r2SCAN run on F3HNa2O5STe (space group P2_1/c) finished: ⟨q_Bader⟩(Na) = 0.91 e, ⟨q_Bader⟩(H) = 0.65 e, ⟨q_Bader⟩(Te) = 2.65 e, ⟨q_Bader⟩(S) = 4.06 e, ⟨q_Bader⟩(O) = -1.39 e, ⟨q_Bader⟩(F) = -0.75 e
r2SCAN run on Cu4S4Zn (space group I-42m) finished: first-neighbor distance r(Cu–S) = 2.28 Å, first-neighbor distance r(Zn–S) = 2.36 Å
r²SCAN+rVV10 run on AgPaRbTe3 (space group Cmcm) finished: magnetic moment = 0.00 μB/atom
r2SCAN run on AuLi3Na2O4 (space group C2/m) finished: zz component of the Na electric-field-gradient tensor in its principal axis system = -2.16 ×10²¹ V/m², asymmetry parameter η of the Na EFG tensor = 0.26, magnitude of CQ(Na) = 5.44 MHz, position of the highest-frequency peak in the sodium NQR spectrum = 2.75 MHz, zz component of the O electric-field-gradient tensor in its principal axis system = 13.1 ×10²¹ V/m², asymmetry parameter η of the O EFG tensor = 0.15
r2SCAN run on Ge6La2Zn3 (space group Cmcm) finished: worst-axis resistivity scaling figure of merit ρ0 × λ = 102 ×10⁻¹⁶ Ω m²
r2SCAN run on O6SrTaTe (space group P-31c) finished: optical reflectivity R at 450 nm = 26 %, optical reflectivity R at 550 nm = 22 %, optical reflectivity R at 633 nm = 16 %, optical reflectivity R at 650 nm = 16 %
r2SCAN run on InPdRhTi (space group F-43m) (remark: elastically unstable) finished: elastic modulus c11 = 170 GPa, elastic modulus c12 = 176 GPa, elastic modulus c44 = 53.8 GPa
r2SCAN run on NbCoRhPd (space group Pmmm) finished: magnitude of CQ(Co) = 11.8 MHz, position of the highest-frequency peak in the cobalt NQR spectrum = 2.41 MHz, zz component of the Rh electric-field-gradient tensor in its principal axis system = -3.66 ×10²¹ V/m², asymmetry parameter η of the Rh EFG tensor = 0.06, zz component of the Pd electric-field-gradient tensor in its principal axis system = 2.88 ×10²¹ V/m², asymmetry parameter η of the Pd EFG tensor = 0.57
r2SCAN run on brannerite-type O6V2Zn finished: volume = 11.1 Å3/atom [expt.: O6V2Zn (C2): volume 11.07 Å³/atom (diffraction)]
r2SCAN run on Rh3In2Sb (space group Cmcm) finished: DOS at EF = 0.32 per eV per atom
r2SCAN run on Ca6PdZn5 (space group Cmmm) finished: ⟨q_Bader⟩(Ca) = 1.30 e, ⟨q_Bader⟩(Pd) = -1.70 e, ⟨q_Bader⟩(Zn) = -1.21 e
r²SCAN+rVV10 run on C8H4N16O2 (space group P2_1/c) finished: E_hull = 601 meV atom⁻¹, cohesion energy = 4.77 eV atom⁻¹, calculated density = 1.81 g/cc
r2SCAN run on RhTi (space group Cmmm) finished: bare intraband plasma frequency ħω_p = 4.80 eV, minimum Drude plasma frequency over polarization directions = 4.55 eV, energy of the lowest plasmon mode = 11.19 eV, opaque-surface solar absorptance α_sol = 42 %, T_lum (film thickness 10 nm) = 23 %, width of the hyperbolic region = 0.00 eV
r2SCAN run on Li2AsHS4 (space group Pmn21) finished: E_hull = 52 meV atom⁻¹, cohesion energy = 3.16 eV atom⁻¹, calculated density = 2.15 g/cc
r2SCAN run on C2NbSc3Sn2 (space group P3m1) finished: volume = 17.4 Å3/atom
r2SCAN run on Cr2Na3Se6Zr (space group C2/m) finished: E_form = -1.23 eV atom⁻¹